Calculated properties

With HSE06+D3, we obtain for orthorhombic Ga₂Ru (#70) a calculated least direct gap of 1.61 eV. Calculations on NdB4 (P4/mbm) with SCAN yield a volume of 10.7 Å³/atom. Experimentally, it has a volume of 10.56 Å³/atom (diffraction). Calculations on strontianite (SrCO₃) with BEEF-vdW yield a calculated least direct gap of 4.68 eV. With PBEsol, we obtain for tetragonal NH₆AsO₄ (#122) an energy of formation of -0.98 eV/atom. Experimentally, NH6AsO4 (I-42d) has a formation enthalpy of -251.47 kcal/mol (298 K). With evGW0, we obtain for orthorhombic In₄Ba₅Te₄S₇ (#44) (on the r2SCAN+rVV10 structure) a calculated band gap of 2.71 eV. As measured, it has a band gap of 2.13 eV (optical absorption edge). With rev-vdW-DF2, we obtain for NiSO4·H2O (C2/c) an elastic constant C33 of 99.1 GPa, an elastic constant C44 of 37.6 GPa and an elastic constant C66 of 23.9 GPa. Calculations on BaDy2CuO5 (Pnma) with r2SCAN+D3 yield a volume of 13.5 Å³/atom. In the lab, BaDy2CuO5 (Pnma) shows a volume of 13.81 Å³/atom (diffraction). Calculations on rhombohedral KAl₃S₂O₁₄H₆ (#166) with MS2 yield an isotropic shear modulus of 50.4 GPa, an isotropic Young's modulus of 118 GPa, an isotropic Poisson's ratio of 0.174, an elastic constant C11 of 186 GPa, an elastic constant C12 of 46.4 GPa and an elastic constant C13 of 23.0 GPa. Calculations on hexagonal Ru₂Gd (#194) with r2SCAN yield a net moment of 2.08 μB/atom. Experimentally, it has a saturation moment per atom of 2.1 μB (MgZn2 type, 0 K). With HSE06, we obtain for hcp Tb (#194) (remark: 4f moments left out) a spin moment of Tb of 0.39 μB. Experiment gives it an ordered moment of 9.5 μB (hcp, for Tb, neutron diffraction). Calculations on rhombohedral CrBr₃ (#148) with vdW-DF3-opt2 yield a volume of 26.0 Å³/atom. In experiments on it, the volume is 25.74 Å³/atom (diffraction). With MS2, we obtain for orthorhombic Al₂BeO₄ (#62) a volume of 8.1 Å³/atom. In experiments on it, the volume is 8.14 Å³/atom (diffraction).